First-principles data

RPBE run on CeMoO4Cl (Pc) finished: total magnetic moment per atom = 0.14 Bohr magnetons per atom
RPBE run on phase II cesium nitrate finished: computed smallest valence-to-conduction band separation at the same k-point = 3.37 eV
HSEsol run on LaPd2As2 (I4/mmm) finished: a-axis lattice constant = 4.301 Å, unit-cell parameter c = 10.193 Å
r2SCANh run on YNi2B2C (yttrium nickel borocarbide) (I4/mmm) finished: bulk elastic modulus = 198 GPa; vs experiment: bulk modulus 180 GPa (body-centred tetragonal borocarbide, single crystal, resonant ultrasound spectroscopy)